According to HSE06@PBE, a (001) slab of stishovite (SiO2) (P42/mnm) (5.4 Å thick layer) has a calculated E_g of 6.26 eV. Experimentally, bulk SiO2 (P42/mnm) has an optical gap of 8.75 eV (single crystal, 290 K, optical absorption threshold).
According to GGA-PBEsol, neutral Ga on the Al site (GaAl) (4-fold site) in Ga2Al2N3As (P3m1) (32-site supercell) has a DOS within ~0.4 eV of E_F of 0.167 states/eV per atom.
At the PBE0@PBE level, AgI (Fm-3m) shows a calculated E_g of 2.21 eV. In the lab, AgI (P63mc) shows a band gap of 2.8 eV.
At the GGA-PBEsol level, an IrPt4(001) slab (I4/m) (5.9 Å thick layer) (remark: doubtful: it includes the strain energy of another functional's geometry) shows a surface energy γ of 2.44 J/m².